{"formula": "SnTiS2Te2", "sg": "Pm, no. 6", "xc": "optB88-vdW", "volume [Å³ per atom]": 28}
{"formula": "BaLiTeF", "sg": "P4/nmm", "case": "-1.6% biaxial strain in the (110) plane", "xc": "r2SCAN", "volume [Å³ per atom]": 24}
{"formula": "Fe3Ni3C2 (iron nickel carbide)", "sg": "C2, no. 5", "case": "uniaxial strain ε = -4.5% along [001]", "xc": "PET-OMat-S (machine-learned potential)", "energy relative to the unstrained cell [meV/atom]": 12.01, "uniaxial stress, positive in tension [GPa]": -8.570}
{"formula": "Mn2FeTe3 (manganese iron telluride)", "sg": "R32, no. 155", "case": "-2.25% biaxial (0001) strain at constant perpendicular cell length", "xc": "PET-OMat-S (machine-learned potential)", "energy relative to the unstrained cell [meV/atom]": 7.286, "mean in-plane stress, positive in tension [GPa]": -2.521}
{"formula": "ordered CdS0.25Se0.25Te0.5", "sg": "Pm, no. 6", "case": "under an applied pressure of 0.5 GPa", "xc": "PBE", "volume [Å³ per atom]": 31}
{"formula": "ilmenite-type ZnSnO3", "sg": "R-3, no. 148", "experimental value": "band gap 3.7 eV (powder, optical absorption)", "xc": "PBE", "calculated band gap [eV]": 1.3}
{"formula": "orthorhombic PtSi", "sg": "Pnma", "case": "-3.6% biaxial strain in the (001) plane", "experimental value": "unstrained PtSi (Pnma): volume 14.79 Å³/atom (diffraction)", "xc": "PBEsol", "volume [Å³ per atom]": 14}
{"formula": "GeSi2O6", "sg": "C222, no. 21", "xc": "PBE", "calculated band gap [eV]": 4.6}
{"formula": "Li-Sc-Ta compound Li2ScTa", "sg": "Pmm2, no. 25", "case": "uniaxial strain ε = +1.5% along [100]", "xc": "PET-MAD-S 1.6 (machine-learned potential)", "volume [Å³ per atom]": 19}
{"formula": "ordered Ga0.2Al0.8N", "sg": "R3m, no. 160", "xc": "PBEsol", "density [g/cm³]": 3.857, "mean distance to the nearest neighbour [Å]": 1.898, "lattice constant a [Å]": 3.113, "lattice constant c [Å]": 38.12, "mean distance from the N site to its 4 nearest neighbours [Å]": 1.906}
{"formula": "MgSn2CoO4 (magnesium tin cobalt oxide)", "sg": "Pm, no. 6", "xc": "optB88-vdW", "net magnetic moment [μB per atom]": 0.0}
{"formula": "ordered Ge0.5Si0.5O2", "sg": "Cmmm, no. 65", "case": "[001], [100] shear strain component = +3.38%", "xc": "GW (G0W0 from PBE)", "calculated smallest direct gap [eV]": 5.553}
{"formula": "Cu2ZnSiO4", "sg": "P-3m1, no. 164", "xc": "SevenNet-l3i5 (machine-learned potential)", "volume [Å³ per atom]": 11}
{"formula": "HfTi3", "sg": "P-6m2", "xc": "r2SCAN", "formation energy [eV per atom]": 0.0}
{"formula": "InGaNSb", "sg": "P3m1, no. 156", "case": "biaxially strained by -0.5% in the (0001) plane", "xc": "PET-OMat-S (machine-learned potential)", "volume [Å³ per atom]": 22}
{"formula": "Si8C5Ge3", "sg": "Pm, no. 6", "xc": "r2SCAN", "formation energy [eV per atom]": 0.4}